DFT results

At the r²SCAN level, Pd<sub>2</sub>ScCa (P4/mmm) shows a magnetization M of 0.00 μ_B/atom. Experiment gives LiInS2 (Pna21) a band gap of 3.57 eV (orthorhombic wurtzite-type (beta-NaFeO2 type), single crystal, 300 K, optical absorption edge). At the HSE06 level, lithium thioindate (Pna2<sub>1</sub>) shows a calculated minimum direct band gap of 3.36 eV. At the DD-r2SCANH with spin-orbit coupling level, NH4GaF4 (I4/mcm) shows an offset of the lowest direct gap above the band gap computed with DD-r²SCANH of 0.00 eV. According to RPBE, a (111)-oriented surface of Cu3Au-type InLa<sub>3</sub> has a RPBE adsorption energy of H of -0.67 eV, an adsorption energy of OH calculated with the RPBE functional of -1.98 eV and an energy of adsorption of H minus that of OH using the Hammer–Hansen–Nørskov revised PBE (RPBE) functional of 1.31 eV. In the lab, PbO (P4/nmm) shows a band gap of 1.96 eV (α, direct). According to GW (G0W0@r2SCAN), alpha-lead(II) oxide (P4/nmm) (start: r²SCAN) has a calculated electronic band gap of 2.09 eV. At the HSE06 level, SnTi<sub>3</sub>O<sub>8</sub> (P-42<sub>1</sub>m) shows a calculated minimum direct band gap of 3.60 eV and a calculated band gap including spin-orbit coupling of 3.57 eV. At the r²SCAN level, CuSbTe (Pnma) shows a magnetization M of 0.00 μ_B/atom. At the r²SCAN level, Ta<sub>3</sub>Si<sub>2</sub> (P4/mbm) shows a formation energy per atom of -0.61 eV atom⁻¹. According to r²SCAN, Ta4C2N (R-3m) has a bulk modulus K of 295 GPa. According to PBEsol, InAuSr (Pnma) has a bulk modulus K of 57 GPa. According to the study of a defect (r2SCAN, against HSE06's band edges), the hydrogen interstitial in aluminum oxyfluoride (Pnma) has a mid-gap defect formation energy in the most favourable chemical-potential limit of 1.78 eV. At the DD-r2SCANH with spin-orbit coupling level, Sr<sub>2</sub>Sc<sub>2</sub>B<sub>4</sub>O<sub>11</sub> (P-1) shows an offset of the lowest direct gap above the band gap computed with DD-r²SCANH of 0.04 eV. According to r²SCAN, a (10-2)-oriented surface of Cu<sub>5</sub>Pd<sub>4</sub>Si (P-1) has a work function Φ of 4.83 eV. At the r²SCAN level, a (112)-oriented surface of In<sub>4</sub>AsSe<sub>3</sub> (I4/mmm) shows a non-dissociative H<sub>2</sub>O adsorption energy with the r2SCAN functional of -0.41 eV. According to r2SCAN+rVV10, CuAu-ordered Ga2SbAs (P-4m2) has a ρ<sub>calc</sub> of 5.49 g/cm3, a ΔE vs. competing phases of 35 meV/atom and a cohesion energy of 3.27 eV atom⁻¹. At the r²SCAN level, a (21-30)-oriented surface of hexagonal GaYO<sub>3</sub> (P6<sub>3</sub>cm) shows an E<sub>surf</sub> of 1.02 J/m2. According to r2SCANh, SrNi4O8 (R-3m) has a calculated minimum direct band gap of 1.20 eV, a ρ<sub>calc</sub> of 4.56 g/cm3 and a ΔE vs. competing phases of 37 meV/atom. According to the study of doping limits (r2SCAN, against HSE06's band edges), RhInO<sub>3</sub> (P2<sub>1</sub>/c) has an n-type pinning energy below the CBM of 0.535 eV and a lowest Fermi level attainable by p-type doping, referenced to the VBM of -0.80 eV. At the r²SCAN level, Sb<sub>2</sub>Te<sub>2</sub>S (R-3m) shows a r2SCAN electronic dielectric constant of 24.42. At the r2SCAN+rVV10 level, Sm2Se2S (Cmcm) shows a modulus of rigidity of 34 GPa and an E of 90 GPa. According to a learned potential, on slabs that it relaxed and DFT didn't, Mg2ScO3 (Immm) has a ⟨γ⟩_Wulff (MLIP-relaxed slabs, not DFT-relaxed) of 0.35 J/m2, a relative area of the predominant {hkl} family on the equilibrium crystal shape (ECS), from MLIP-optimized slabs without DFT reoptimization of 47 %, a flatness of the Wulff polyhedron based on surface slabs relaxed only with a machine-learned force field of 1.17, an elongation of the equilibrium crystal shape from slabs relaxed with a machine-learned potential rather than DFT of 1.17 and a sphericity Ψ of the Wulff construction from slabs optimized with a machine-learned interatomic potential and not with DFT of 0.90. At the r²SCAN level, VZr<sub>16</sub>Pb<sub>15</sub>O<sub>48</sub> (P1) (remark: the magnetic order is undecided) shows a largest site-resolved magnetic moment of 2.10 μB, a μ<sub>0M</sub> of 0.03 T and an energy change from FM to the most stable non-FM ordering of 0.0 meV per magnetic atom. According to r2SCAN+rVV10, Y<sub>3</sub>AsSe<sub>2</sub> (Immm) has a modulus of rigidity of 49 GPa and an E of 124 GPa. At the r2SCAN+rVV10 level, ErAsSe (Pnma) shows a mean atomic volume of 21.4 Å^3/atom.